Computed values

1. TiZrGe2O8 (space group I-4m2, tetragonal): DFT (PBE) orientationally averaged effective hole mass (harmonic average) 2.448 m_0
2. ordered W0.5Mo0.5O3 (space group Pmm2, orthorhombic): WC V/N 14.0 Å³/atom
3. γ-InSe, -2% uniaxial strain parallel to [0001]: DFT-LDA strain energy 1.594 meV per atom, longitudinal stress in uniaxial tension (+) or compression (−) -0.757 GPa
4. SnCdO2 (space group P4mm, tetragonal), in the unit cell of SnZnO2: PBE+D3(BJ) orientationally averaged effective hole mass (harmonic average) 0.831 m_0
5. HfMoV2O8 (space group P2): RPBE near-Fermi-level density of states (DOS, window half-width ≈ 0.4 eV) 0.558 states/eV per atom, spin polarization around the Fermi energy 93.76 %, max. atomic spin moment ms 1.632 μ_B
6. Bi2RuFeO6 (space group R3, rhombohedral), (0001) in-plane biaxial strain of +2%: MACE-MPA-0 (machine-learned potential) average of the two in-plane principal stresses (tension taken as positive) 2.309 GPa
7. Li2HfMoO6 (space group R-3, rhombohedral): DFT-LDA lowest optical phonon frequency at Γ (imaginary shown as negative) 110.4 cm-1, ⟨ε∞⟩ 6.190
8. cubic CsI, -3.6% (110) biaxial strain, out-of-plane dimension fixed: DFT (PBE) (remark: without LO-TO splitting) maximum zone-center phonon frequency (no LO-TO splitting) 66 cm-1 [experimental value: unstrained CsI (Pm-3m): highest zone-centre phonon 63.7 cm⁻¹ (give or take 1.7)]
9. Ba2Au3Sc3O8 (space group R32): MACE-MPA-0 (machine-learned potential) V/N 16.2 Å³/atom
10. CdI2, sheet, -1% biaxial strain in its plane: r2SCAN meta-GGA electron affinity χ 3.73 eV
11. Ti3AlN4 (space group P3m1, trigonal): WC (remark: doubtful: it includes the strain energy of another functional's geometry) formation energy from the elements -1.62 eV/atom
12. ordered Ta0.75Nb0.25C (space group Pm-3m, cubic), (001) in-plane biaxial strain of +2.4%: SevenNet-l3i5 (machine-learned potential) strain energy 27.89 meV per atom, average of the two in-plane principal stresses (tension taken as positive) 15.83 GPa
13. ordered Ta0.5Nb0.5P2 (space group Cm, monoclinic), [100] axis strained by +1.5%, remaining dimensions unchanged: DFT (PBE) avg. NN distance rNN 2.483 Å, shortest bond length from Nb to its first coordination sphere 2.587 Å, maximum first-shell bond length around niobium 2.655 Å
14. Ir4CoAl3 (space group P3m1, trigonal): DFT (PBEsol) volumetric mass density 13.93 g/cm3, avg. NN distance rNN 2.532 Å, a-axis lattice constant 2.774 Å, c-axis lattice parameter 16.25 Å, average of the 12 shortest interatomic distances from the Ir site 2.702 Å
15. BeCd3O4 (space group I-42m, tetragonal): DFT (PBEsol) calculated lowest direct bandgap 0.378 eV
16. Fe5Co4Pd (space group P4/m): DFT (PBEsol) V/N 11.4 Å³/atom